DFT results

[r2SCAN meta-GGA] orthorhombic LuVO₄ (Cmcm, No. 63): atomic volume = 14.3 Å³ per atom; vs measured: LuVO4 (I41/amd): volume = 12.80 Å³/atom (298 K, diffraction)
[r2SCAN+rVV10] Cd4SSe3 (Pm): atomic volume = 27.7 Å³ per atom
[r2SCAN+rVV10] tetragonal Pb₂BiNbO₆ (P4/mmm, No. 123): atomic volume = 15.0 Å³ per atom
[MS0] tetragonal LaNi₂P₂ (I4/mmm, No. 139), at p = 7.5 GPa (remark: doubtful: the cell isn't fully relaxed): atomic volume = 14.4 Å³ per atom; vs measured: LaNi2P2 (I4/mmm) at ambient pressure: volume = 15.47 Å³/atom (diffraction)
[r2SCAN meta-GGA] W3Cr (Pm-3n): atomic volume = 15.0 Å³ per atom
[TM] tetragonal Ti₂AgCu (P4mm, No. 99): atomic volume = 15.3 Å³ per atom
[DFT (PBEsol)] orthorhombic Ba₆Sr₂MgCa₃ (Imm2, No. 44), +0.75% [100] uniaxial strain: atomic volume = 48.4 Å³ per atom
[DFT (PBEsol)] orthorhombic Ti₂VSi₃ (Amm2, No. 38), ε_biax = -1.6% in the (100) plane: atomic volume = 13.4 Å³ per atom
[OFR2] triclinic CsVOBrCl₃ (P1, No. 1), ε_biax = +2% in the (100) plane: atomic volume = 27.5 Å³ per atom
[r2SCAN meta-GGA] hexagonal ZrPtGa (P6₃/mmc, No. 194), +0.75% [112̄0] uniaxial strain: atomic volume = 17.2 Å³ per atom
[r2SCAN meta-GGA] fluorite-type CoSi2 (Fm-3m): atomic volume = 12.5 Å³ per atom; vs measured: volume = 12.87 Å³/atom (diffraction)
[HSEsol] triclinic Ag₄C₂S₅O (P1, No. 1): atomic volume = 20.1 Å³ per atom
[r2SCAN meta-GGA] monoclinic Rh₈CoNi (P2/m, No. 10) (remark: doubtful): atomic volume = 13.3 Å³ per atom
[DFT (PBEsol)] SrCaS2 (R-3m): atomic volume = 24.4 Å³ per atom
[PET-OMAD-S (machine-learned potential)] trigonal Li₃HfZr₂Se₆ (P3̄1m, No. 162): atomic volume = 19.3 Å³ per atom
[DFT (PBEsol)] trigonal Co₃PtNi₂ (P3m1, No. 156): atomic volume = 11.5 Å³ per atom
[r2SCAN meta-GGA] SrMnCoP2 (I-4m2): atomic volume = 16.5 Å³ per atom
[B3PW91] Ga2Se2Te (I41md), +0.5% uniaxial strain along [001]: atomic volume = 29.9 Å³ per atom; vs measured: unstrained Ga2Se2Te (I41md): volume = 28.26 Å³/atom (diffraction)
[r2SCAN meta-GGA] Ga2Al4P3As3 (P3m1): atomic volume = 21.6 Å³ per atom
[TM] orthorhombic Ga₄N₂PAs (Pmm2, No. 25) (remark: doubtful: the cell isn't fully relaxed): atomic volume = 15.9 Å³ per atom
[r2SCAN+rVV10] body-centered cubic V, +0.75% [111] uniaxial strain: atomic volume = 13.2 Å³ per atom; vs measured: unstrained V (Im-3m): volume = 13.89 Å³/atom (diffraction)
[MACE-MPA-0 (machine-learned potential)] Ag9Li (P4/mmm): atomic volume = 17.7 Å³ per atom
[HISS] monoclinic La₄RuIrAg₂ (Pm, No. 6): atomic volume = 27.2 Å³ per atom
[r2SCAN meta-GGA] monoclinic Y₃AsSe₂ (C2/m, No. 12): atomic volume = 24.2 Å³ per atom
[PET-MAD-S 1.6 (machine-learned potential)] trigonal Si₃C (P3m1, No. 156), at p = 3 GPa: atomic volume = 14.2 Å³ per atom
[DFT-LDA] trigonal S (P3₂21, No. 154), -0.75% [0001] uniaxial strain (remark: doubtful: it relaxed to a cell whose proportions differ from the given one's by over 8%): atomic volume = 21.1 Å³ per atom; vs measured: unstrained S (Fddd): volume = 25.78 Å³/atom (diffraction)
[r2SCAN meta-GGA] monoclinic Pb₄SSe₂Te (P2/m, No. 10), ε_biax = -0.8% in the (001) plane: atomic volume = 29.9 Å³ per atom
[DFT-LDA] hcp Ru (P63/mmc): atomic volume = 13.1 Å³ per atom; vs measured: volume = 13.55 Å³/atom (diffraction)
[DFT-LDA] monoclinic P₂Te₃ (C2/m, No. 12): atomic volume = 25.5 Å³ per atom
[MACE-MPA-0 (machine-learned potential)] cubic MnRh₂Ga (Fm3̄m, No. 225), +1.5% [001] uniaxial strain: atomic volume = 14.0 Å³ per atom
[HISS] orthorhombic SrSn₄Se₅ (Immm, No. 71), -3% [010] uniaxial strain: atomic volume = 27.3 Å³ per atom
[HISS] orthorhombic La₂CuSbS₅ (Ima2, No. 46): atomic volume = 21.6 Å³ per atom